{"formula": "Be2C", "sg": "Fm-3m", "case": "+1.6% uniaxial strain along [111]", "xc": "PBEsol", "polycrystalline P-wave velocity [km/s]": 14.34, "polycrystalline transverse sound velocity [km/s]": 9.691, "Debye temperature ΘD from the average sound velocity [K]": 1666}
{"formula": "wurtzite aluminum nitride", "case": "+1.5% equibiaxial strain in (0001)", "xc": "PBEsol", "polycrystalline P-wave velocity [km/s]": 10.34, "polycrystalline transverse sound velocity [km/s]": 6.059, "Debye temperature ΘD from the average sound velocity [K]": 907.8, "experimental value": "unstrained AlN (P63mc): longitudinal speed of sound 10.73 km/s (ceramic, sample density 3.254 g/cm3), transverse speed of sound 6.4 km/s (from the single-crystal elastic constants), Debye temperature 1150 K (298 K)"}
{"formula": "NaCl-type strontia", "xc": "PBEsol", "polycrystalline P-wave velocity [km/s]": 5.847, "polycrystalline transverse sound velocity [km/s]": 3.433, "Debye temperature ΘD from the average sound velocity [K]": 441.4, "experimental value": "longitudinal speed of sound 5.761 km/s (240 K, Hill average of single-crystal elastic constants), transverse speed of sound 3.435 km/s (rock salt, single crystal, 298 K, Hill average from single-crystal constants, ultrasonic pulse), Debye temperature 438.5 K (rock salt, 296 K, from elastic constants, Hill average of single-crystal elastic constants, ultrasonic pulse)"}
{"formula": "magnesia", "sg": "#225", "case": "sheared by +3% between the [110] and [001] axes", "xc": "PBEsol", "polycrystalline P-wave velocity [km/s]": 9.520, "polycrystalline transverse sound velocity [km/s]": 5.907, "Debye temperature ΘD from the average sound velocity [K]": 919.7, "experimental value": "unstrained MgO (Fm-3m): longitudinal speed of sound 9.71 km/s (298 K), transverse speed of sound 5.968 km/s (polycrystal, 99.95% dense, 295 K, ultrasonic interferometry), Debye temperature 946 K (limit as T approaches 0 K)"}
{"formula": "Mg4Ag3AuSb4", "sg": "#215", "xc": "PBEsol", "polycrystalline P-wave velocity [km/s]": 3.825, "polycrystalline transverse sound velocity [km/s]": 1.803, "Debye temperature ΘD from the average sound velocity [K]": 213.9}
{"formula": "AlB3As4", "sg": "P-43m", "xc": "PBEsol", "polycrystalline P-wave velocity [km/s]": 6.905, "polycrystalline transverse sound velocity [km/s]": 4.201, "Debye temperature ΘD from the average sound velocity [K]": 549.5}
{"formula": "ZrPtGe", "sg": "F-43m", "xc": "SevenNet-l3i5 (machine-learned potential)", "polycrystalline P-wave velocity [km/s]": 4.409, "polycrystalline transverse sound velocity [km/s]": 1.875, "Debye temperature ΘD from the average sound velocity [K]": 232.6}
{"formula": "B2 LuAu", "sg": "#221", "xc": "PET-MAD-S 1.6 (machine-learned potential)", "polycrystalline P-wave velocity [km/s]": 3.060, "polycrystalline transverse sound velocity [km/s]": 1.455, "Debye temperature ΘD from the average sound velocity [K]": 175.7}
{"formula": "LuRu", "sg": "#221", "xc": "PET-OMAD-S (machine-learned potential)", "polycrystalline P-wave velocity [km/s]": 3.956, "polycrystalline transverse sound velocity [km/s]": 2.024, "Debye temperature ΘD from the average sound velocity [K]": 258.8}
{"formula": "lithium zirconium nitride", "sg": "#164", "case": "-1.6% equibiaxial strain in (0001)", "xc": "PBEsol", "polycrystalline P-wave velocity [km/s]": 8.334, "polycrystalline transverse sound velocity [km/s]": 5.231, "Debye temperature ΘD from the average sound velocity [K]": 802.9}
{"formula": "Heusler HfPd2Al", "case": "at a pressure of 4 GPa", "xc": "PET-OMAD-S (machine-learned potential)", "polycrystalline P-wave velocity [km/s]": 4.388, "polycrystalline transverse sound velocity [km/s]": 1.591, "Debye temperature ΘD from the average sound velocity [K]": 215.1, "experimental value": "HfPd2Al (cubic Heusler, Fm-3m) at ambient pressure: Debye temperature 177 K (calorimetric, heat capacity)"}
{"formula": "RuPd3", "sg": "Pm-3m", "xc": "PBEsol", "polycrystalline P-wave velocity [km/s]": 5.486, "polycrystalline transverse sound velocity [km/s]": 2.839, "Debye temperature ΘD from the average sound velocity [K]": 390.7}
{"formula": "delta-HAlO2", "sg": "#31", "case": "+3% equibiaxial strain in (001)", "xc": "PBEsol", "polycrystalline P-wave velocity [km/s]": 9.637, "polycrystalline transverse sound velocity [km/s]": 6.157, "Debye temperature ΘD from the average sound velocity [K]": 1038, "experimental value": "unstrained HAlO2 (Pmn21): longitudinal speed of sound 10.04 km/s (single crystal, 295 K, Brillouin scattering), transverse speed of sound 6.41 km/s (single crystal, 295 K, Brillouin scattering)"}
{"formula": "β-mercuric sulfide", "sg": "#216", "xc": "PBEsol", "polycrystalline P-wave velocity [km/s]": 3.280, "polycrystalline transverse sound velocity [km/s]": 1.447, "Debye temperature ΘD from the average sound velocity [K]": 165.2, "experimental value": "HgS (cinnabar, P3121): longitudinal speed of sound 2.4 km/s, transverse speed of sound 1.27 km/s; HgS (phase not stated): Debye temperature 152 K (calorimetric, extrapolated to 0 K)"}
{"formula": "ordered BaTe0.25Se0.75", "sg": "#221", "xc": "PBEsol", "polycrystalline P-wave velocity [km/s]": 3.579, "polycrystalline transverse sound velocity [km/s]": 2.033, "Debye temperature ΘD from the average sound velocity [K]": 202.0}
{"formula": "LiCuGa2Te4", "sg": "I-4", "xc": "PBEsol", "polycrystalline P-wave velocity [km/s]": 3.518, "polycrystalline transverse sound velocity [km/s]": 1.857, "Debye temperature ΘD from the average sound velocity [K]": 203.9}
{"formula": "perovskite-type ScRh3B", "xc": "PET-OMAD-S (machine-learned potential)", "polycrystalline P-wave velocity [km/s]": 6.021, "polycrystalline transverse sound velocity [km/s]": 3.231, "Debye temperature ΘD from the average sound velocity [K]": 451.5}
{"formula": "GaBNP", "sg": "P3m1", "case": "-3% biaxial strain in the (0001) plane", "xc": "PBEsol", "polycrystalline P-wave velocity [km/s]": 8.911, "polycrystalline transverse sound velocity [km/s]": 5.196, "Debye temperature ΘD from the average sound velocity [K]": 769.2}
{"formula": "Ca3AsCl3", "sg": "#221", "xc": "PET-MAD-S 1.6 (machine-learned potential)", "polycrystalline P-wave velocity [km/s]": 5.382, "polycrystalline transverse sound velocity [km/s]": 3.247, "Debye temperature ΘD from the average sound velocity [K]": 355.7}
{"formula": "half-Heusler NbCoSb", "sg": "F-43m", "xc": "PET-OMAD-S (machine-learned potential)", "polycrystalline P-wave velocity [km/s]": 4.957, "polycrystalline transverse sound velocity [km/s]": 2.309, "Debye temperature ΘD from the average sound velocity [K]": 300.2}
{"formula": "ordered Mg0.5Zn0.5O", "sg": "#123", "case": "+2.4% equibiaxial strain in (001)", "xc": "PBEsol", "polycrystalline P-wave velocity [km/s]": 7.210, "polycrystalline transverse sound velocity [km/s]": 4.108, "Debye temperature ΘD from the average sound velocity [K]": 634.9}
{"formula": "TaNb3Ru4Sb4", "sg": "P-43m", "xc": "PBEsol", "polycrystalline P-wave velocity [km/s]": 5.400, "polycrystalline transverse sound velocity [km/s]": 2.723, "Debye temperature ΘD from the average sound velocity [K]": 339.9}
{"formula": "ordered In0.75Ga0.25Sb", "sg": "#215", "xc": "PET-OMAD-S (machine-learned potential)", "polycrystalline P-wave velocity [km/s]": 3.530, "polycrystalline transverse sound velocity [km/s]": 1.932, "Debye temperature ΘD from the average sound velocity [K]": 200.0}
{"formula": "HfPtSi", "sg": "#216", "xc": "PET-OMat-S (machine-learned potential)", "polycrystalline P-wave velocity [km/s]": 4.847, "polycrystalline transverse sound velocity [km/s]": 2.510, "Debye temperature ΘD from the average sound velocity [K]": 314.4}
{"formula": "ordered NaI0.25Br0.75", "sg": "#221", "xc": "PBEsol", "polycrystalline P-wave velocity [km/s]": 3.191, "polycrystalline transverse sound velocity [km/s]": 1.800, "Debye temperature ΘD from the average sound velocity [K]": 196.3}
{"formula": "Ca3NSb", "sg": "#221", "case": "-1.6% [001] uniaxial strain", "xc": "PBEsol", "polycrystalline P-wave velocity [km/s]": 5.973, "polycrystalline transverse sound velocity [km/s]": 3.759, "Debye temperature ΘD from the average sound velocity [K]": 440.1}
{"formula": "B1 lead(II) selenide", "xc": "PET-OMAD-S (machine-learned potential)", "polycrystalline P-wave velocity [km/s]": 3.028, "polycrystalline transverse sound velocity [km/s]": 1.609, "Debye temperature ΘD from the average sound velocity [K]": 175.4, "experimental value": "longitudinal speed of sound 3200 m/s, or 3.2 km/s (300 K, ultrasonic pulse-echo), transverse speed of sound 1750 m/s (300 K, ultrasonic pulse-echo), Debye temperature 141 K (rock-salt)"}
{"formula": "MgAgAs-type LuNiSb", "xc": "PET-OMAD-S (machine-learned potential)", "polycrystalline P-wave velocity [km/s]": 4.259, "polycrystalline transverse sound velocity [km/s]": 2.341, "Debye temperature ΘD from the average sound velocity [K]": 286.8, "experimental value": "longitudinal speed of sound 4.5 km/s (polycrystal, 295 K, ultrasonic pulse measurement), transverse speed of sound 2.585 km/s (polycrystal, 295 K, ultrasonic pulse measurement)"}
{"formula": "TaNbAl6", "sg": "Cmmm", "xc": "PBEsol", "polycrystalline P-wave velocity [km/s]": 7.004, "polycrystalline transverse sound velocity [km/s]": 4.367, "Debye temperature ΘD from the average sound velocity [K]": 573.1}
{"formula": "cubic lutetium dihydride", "xc": "PET-OMAD-S (machine-learned potential)", "polycrystalline P-wave velocity [km/s]": 5.008, "polycrystalline transverse sound velocity [km/s]": 3.205, "Debye temperature ΘD from the average sound velocity [K]": 482.8, "experimental value": "Debye temperature 361 K"}
{"formula": "CsCl-type CaHg", "sg": "#221", "xc": "PET-OMAD-S (machine-learned potential)", "polycrystalline P-wave velocity [km/s]": 2.968, "polycrystalline transverse sound velocity [km/s]": 1.687, "Debye temperature ΘD from the average sound velocity [K]": 189.1}
{"formula": "LaSnPb2", "sg": "P4/mmm", "xc": "PBE", "polycrystalline P-wave velocity [km/s]": 2.903, "polycrystalline transverse sound velocity [km/s]": 1.525, "Debye temperature ΘD from the average sound velocity [K]": 163.8}